{"formula": "Co7Si4", "sg": "P-6m2, no. 187", "xc": "MACE-MPA-0 (machine-learned potential)", "wavenumber of the lowest-lying optical phonon at the Brillouin zone centre (negative if imaginary) [cm^-1]": 85.62}
{"formula": "AgCuIn4", "sg": "I422, no. 97", "xc": "DFT (PBEsol)", "K_0 [GPa]": 72}
{"formula": "In2AlP3", "sg": "I-4m2, no. 119", "xc": "DFT (PBEsol)", "elastic constant C33 [GPa]": 101.9, "elastic constant C44 [GPa]": 47.12, "ν_H": 0.289, "H_V (empirical estimate) [GPa]": 5.420, "isotropic aggregate V_P [km s⁻¹]": 5.433, "polycrystalline shear wave velocity [km s⁻¹]": 2.959}
{"formula": "TiCrC2", "sg": "R-3m, no. 166", "case": "under uniaxial strain of +2% in the [11-20] direction", "xc": "DFT (PBE)", "remark": "doubtful", "c-axis length [Å]": 14.50, "ρ_calc [g/cm³]": 5.533, "mean nearest-neighbor separation [Å]": 2.069, "shortest bond length from Cr to its first coordination sphere [Å]": 2.050, "distance from chromium to the furthest atom in its first coordination sphere [Å]": 2.076, "mean ε_trans [%]": -0.457}
{"formula": "BaPbNb2O6", "sg": "P4mm, no. 99", "xc": "DFT (PBEsol)", "ρ_calc [g/cm³]": 7.751, "mean nearest-neighbor separation [Å]": 2.176, "a-axis lattice constant [Å]": 5.753, "c-axis length [Å]": 4.054, "Nb-site bond length averaged over the 6 nearest neighbours [Å]": 2.032}
{"formula": "SrSi2", "sg": "P6/mmm", "xc": "DFT (PBEsol)", "ρ_calc [g/cm³]": 3.615, "mean nearest-neighbor separation [Å]": 2.669, "a-axis lattice constant [Å]": 4.091, "c-axis length [Å]": 4.558, "Sr-site bond length averaged over the 12 nearest neighbours [Å]": 3.282, "measured": "SrSi2 (phase not stated): density 3.35 g/cm³ (cubic)"}
{"formula": "zirconium(IV) telluride (ZrTe2)", "case": "atomically thin sheet", "xc": "DFT-LDA", "a-axis lattice constant [Å]": 3.848, "mean nearest-neighbor separation [Å]": 2.864, "out-of-plane distance between the outermost atoms [Å]": 3.616}
{"formula": "GaBPSb", "sg": "R3m", "xc": "DFT (PBE)", "wavenumber of the lowest-lying optical phonon at the Brillouin zone centre (negative if imaginary) [cm^-1]": 39.99}
{"formula": "Cr2Fe2Ni", "sg": "Fmm2", "xc": "PET-OMat-S (machine-learned potential)", "V/N [Å3/atom]": 11.3}
{"formula": "ScSbSTe2", "sg": "Pm, no. 6", "xc": "DFT (PBEsol)", "ρ_calc [g/cm³]": 5.359, "mean nearest-neighbor separation [Å]": 2.708, "a-axis lattice constant [Å]": 6.992, "lattice parameter b [Å]": 4.040, "c-axis length [Å]": 10.30, "β (conventional cell) [deg]": 104.6}
{"formula": "In4P2AsSb", "sg": "Cm, no. 8", "xc": "MACE-MPA-0 (machine-learned potential)", "V/N [Å3/atom]": 29.5}
{"formula": "Hf3SiNb2N6", "sg": "P-3m1, no. 164", "case": "under uniaxial strain of +1.5% in the [11-20] direction", "xc": "TPSS", "computed electronic band gap [eV]": 0.00}
{"formula": "CuAu-ordered GaAlAs2", "sg": "P-4m2", "xc": "DFT (PBEsol)", "V/N [Å3/atom]": 22.8}
{"formula": "YSc2InN4", "sg": "I4/mmm", "case": "-0.8% uniaxial strain along [110]", "xc": "DFT (PBE)", "computed E_g^dir [eV]": 0.688}
{"formula": "Hf8O13", "sg": "R-3, no. 148", "case": "(10-10)-plane biaxial strain: -1.6%", "xc": "DFT (PBEsol)", "computed electronic band gap [eV]": 0.84}
{"formula": "Pb4S3Se", "sg": "R-3m, no. 166", "case": "(0001)-plane biaxial strain: -1%", "xc": "PET-OMat-S (machine-learned potential)", "V/N [Å3/atom]": 27.5}
{"formula": "H12CuSnN2O6", "sg": "P-1, no. 2", "case": "(100)-plane biaxial strain: -1.5%", "xc": "MS2", "net magnetic moment μ [Bohr magnetons per atom]": 0.05}
{"formula": "WMoSSe3", "sg": "P3m1, no. 156", "xc": "r2SCAN meta-GGA", "remark": "doubtful: it includes the strain energy of another functional's geometry", "heat of formation [eV atom⁻¹]": -0.72}
{"formula": "Li2PbNb2O7", "sg": "I4/mmm", "xc": "DFT (PBE)", "remark": "without LO-TO splitting", "highest Γ-point phonon frequency [cm^-1]": 763}
{"formula": "YAg", "sg": "Pm-3m", "xc": "WC", "V/N [Å3/atom]": 22.8, "measured": "volume 23.70 Å³/atom (diffraction)"}
{"formula": "Pt4Se5Te3", "sg": "P3m1, no. 156", "case": "uniaxially strained by +3% along [1-100], zero transverse strain", "xc": "DFT-LDA", "N(E) within ~0.4 eV of E_F [states/eV per atom]": 0.335}
{"formula": "GaAlO3", "sg": "R3c, no. 161", "xc": "MACE-MPA-0+D3(BJ) (machine-learned potential)", "V/N [Å3/atom]": 9.1}
{"formula": "TiGeO4", "sg": "Cmmm, no. 65", "case": "(010)-plane biaxial strain: +0.5%", "xc": "r2SCAN meta-GGA", "computed electronic band gap [eV]": 1.69}
{"formula": "Cr3AgO6", "sg": "C2/m, no. 12", "xc": "PBE+U", "a-axis lattice constant [Å]": 5.083, "lattice parameter b [Å]": 9.036, "c-axis length [Å]": 6.452, "β (conventional cell) [deg]": 104.2}
{"formula": "Pt2AgCu5", "sg": "Cmmm", "case": "+0.75% biaxial strain in the (010) plane", "xc": "DFT (PBEsol)", "distance from silver to the furthest atom in its first coordination sphere [Å]": 2.745, "strain perpendicular to the (010) plane [%]": -1.064}
{"formula": "cubic molybdenum monocarbide", "xc": "CHGNet 0.3.0 (machine-learned potential)", "Hill-averaged shear modulus G_H [GPa]": 13.70, "VRH Young's modulus [GPa]": 40.50, "elastic constant C11 [GPa]": 369.7, "elastic constant C12 [GPa]": 289.1, "elastic constant C44 [GPa]": 5.29, "ν_H": 0.479, "measured": "MoC (hexagonal): Poisson's ratio 0.204"}
{"formula": "In2GaAl3N6", "sg": "Cm, no. 8", "xc": "HSE06@PBE", "computed E_g^dir [eV]": 2.828}
{"formula": "W2MoReTe8", "sg": "Pm, no. 6", "case": "(001)-plane biaxial strain: -0.8%", "xc": "PBE+D3(BJ)", "V/N [Å3/atom]": 24.5}
{"formula": "tin monocarbide (SnC)", "sg": "P6_3mc, no. 186", "case": "+3% equibiaxial strain in (0001), other strain components zero", "xc": "HSE06@PBE", "computed electronic band gap [eV]": 1.13}
{"formula": "Ti2CSn MAX phase", "sg": "P63/mmc", "case": "+0.8% biaxial strain in the (0001) plane", "xc": "PET-MAD-S 1.6 (machine-learned potential)", "V/N [Å3/atom]": 15.2}
{"formula": "YAgCoF6", "sg": "P321, no. 150", "xc": "PBE+U", "largest on-site spin moment [Bohr magnetons]": 2.810}
{"formula": "MnCoB2", "sg": "P2_1/m, no. 11", "xc": "PET-OMat-S (machine-learned potential)", "V/N [Å3/atom]": 8.0}